Simulation summary

Q: What does rev-vdW-DF2 give for monoclinic BiSbSe2Te in P2/m, monoclinic?
A: The average volume per atom is 29.9 A^3/atom.

Task: estimate the PET-OMat-S (machine-learned potential) result for LiDySe2 in R-3m.
Answer: average volume per atom 23.3 A^3/atom

Q: What does PBEsol give for SnSiGe2 in P31m?
A: The average volume per atom is 24.8 A^3/atom.

Q: What does rigid-ion Morse (force field) give for rhombohedral Zn2SnGeO6 in R3, rhombohedral (+1% uniaxial strain along [0001])?
A: The average volume per atom is 10.5 A^3/atom.

Experimentally, ZnTe (F-43m) has a volume of 28.08 Å³/atom (diffraction).
Task: estimate the SevenNet-0 (machine-learned potential) result for ZnTe in F-43m.
Answer: average volume per atom 29.6 A^3/atom

Task: estimate the PBE+D3(BJ) result for AsSbSeTe2 in R3m.
Answer: average volume per atom 27.5 A^3/atom

Task: estimate the PBE result for monoclinic Li2VGaO4 in P2/m, monoclinic.
Answer: average volume per atom 9.2 A^3/atom

Task: estimate the PET-MAD-S 1.6 (machine-learned potential) result for trigonal SnSiC2 in P3m1, trigonal (-3% uniaxial strain along [1-100]).
Answer: average volume per atom 12.9 A^3/atom

Q: What does PET-OMat-S (machine-learned potential) give for rhombohedral DyY in R-3m, rhombohedral?
A: The average volume per atom is 31.8 A^3/atom.

Q: What does PET-OMat-S (machine-learned potential) give for tetragonal GeAs2S2Te2 in I-4m2, tetragonal?
A: The average volume per atom is 24.0 A^3/atom.

Q: What does PET-OMAD-S (machine-learned potential) give for rhombohedral MgZnO2 in R3m, rhombohedral?
A: The average volume per atom is 11.9 A^3/atom.

In the lab, Li8SnO6 (R-3) shows a volume of 8.77 Å³/atom (diffraction).
Task: estimate the LDA result for hexagonal octalithium stannate in P6_3cm, hexagonal.
Answer: average volume per atom 9.3 A^3/atom